hexagonal ZrAuAl (P63mc) | DFT (r2SCAN) | plasma frequency: 1.98 eV | vF,rms: 3.06 ×10⁵ m/s | ρλ: 47.2 ×10⁻¹⁶ Ω m² | minimum plasma energy ħω_p: 1.59 eV | largest principal plasma frequency: 2.15 eV | resistivity × MFP along the best axis: 44.8 ×10⁻¹⁶ Ω m²
orthorhombic In2PaVO8 (Cmmm) | hybrid DFT (HSE06) | calculated smallest direct band-gap energy Eg,dir: 2.82 eV | calculated band-gap energy (incl. SOC): 2.70 eV | calculated min. direct gap (incl. SOC): 2.70 eV
tetragonal LaMg2InSi (I4mm) | DFT (r2SCAN) | cell volume per atom: 24.0 Å^3/atom
HgSn2I4 (R-3m) | r²SCAN+rVV10 shifted to the HSE06 gap | static index of refraction (electronic only): 2.66 | optical dielectric constant: 7.07 | refractive index at a wavelength of 589 nm: 3.02 | optical birefringence (λ → ∞): 0.011 | refractive-index anisotropy at 589 nm: 0.055 | optical absorption edge at 1 μm⁻¹ (direct transitions only): 2.40 eV
Ag3VO4 (I-42m) | r²SCAN shifted to the HSE06 gap | ordinary refractive index at 589 nm: 2.26 | index of refraction along c at a wavelength of 589 nm: 2.30
orthorhombic Ca3Pd4Zn4 (Immm) | DFT (r2SCAN) | shortest Pd–Zn bond length: 2.46 Å | shortest Ca–Pd bond length: 3.13 Å
MnVO4 (Cmcm) | r²SCAN+U | average volume of manganese atoms by Bader partitioning: 7.9 Å^3 | average volume of vanadium atoms by Bader partitioning: 7.6 Å^3 | average volume of oxygen atoms by Bader partitioning: 14.1 Å^3
monoclinic Bi(AsF6)F2 (P21/m) | r²SCAN+rVV10 | magnitude of e²qQ/h at the As site: 37.7 MHz | position of the highest-frequency peak in the arsenic NQR spectrum: 19.8 MHz
Na3PaNb2N6 (C2/m) | DFT (r2SCAN) | hole effective mass mh* at 5° from the (001) normal: 1.0 m_0 | hole mass along the b-axis: 1.6 m_0 | hole effective mass at 5° from the a axis: 2.1 m_0
trigonal Y2CI2 (P-3m1) | hybrid DFT (HSE06) | calculated smallest direct band-gap energy Eg,dir: 1.60 eV | calculated band-gap energy (incl. SOC): 0.89 eV | calculated min. direct gap (incl. SOC): 1.58 eV
monoclinic CoSi3P3 (P21) | GW (G0W0@r²SCAN) | calculated bandgap: 1.68 eV; vs lab value: band gap = 1.46 eV (powder, diffuse reflectance)
triclinic CePdCl6 (P-1) | r²SCAN+rVV10 shifted to the HSE06 gap | static index of refraction (electronic only): 2.22 | optical dielectric constant: 4.93 | refractive index at a wavelength of 589 nm: 2.72 | optical birefringence (λ → ∞): 0.232 | refractive-index anisotropy at 589 nm: 0.371 | optical absorption edge at 1 μm⁻¹ (direct transitions only): 2.01 eV
monoclinic Ni2Pt8Ga (C2/m) | DFT (r2SCAN) | total magnetic moment per atom: 0.32 μB per atom
Hf2CN (R-3m) | DFT (r2SCAN) | free-carrier plasma energy without interband screening: 6.94 eV | minimum Drude plasma frequency over polarization directions: 6.65 eV | lowest bulk plasmon energy: 22.17 eV | plasmonic quality factor −ε1/ε2 at 633 nm: 0.93 | opaque-surface solar absorptance α_sol: 37 % | daylight transmission at 10 nm thickness: 70 %
orthorhombic Mg3Pd2Sn3 (Cmcm) | DFT (r2SCAN) | Im ε_inter at ħω = 0.5 eV: 78 | Im ε_inter at ħω = 0.75 eV: 33 | Im ε_inter at ħω = 1 eV: 26 | Im ε_inter at ħω = 1.25 eV: 21 | Im ε_inter at ħω = 1.5 eV: 24 | Im ε_inter at ħω = 2 eV: 19
monoclinic ZnSiP (C2/m) | DFT (r2SCAN) | Im ε_inter at ħω = 3 eV: 9.5 | Im ε_inter at ħω = 5 eV: 19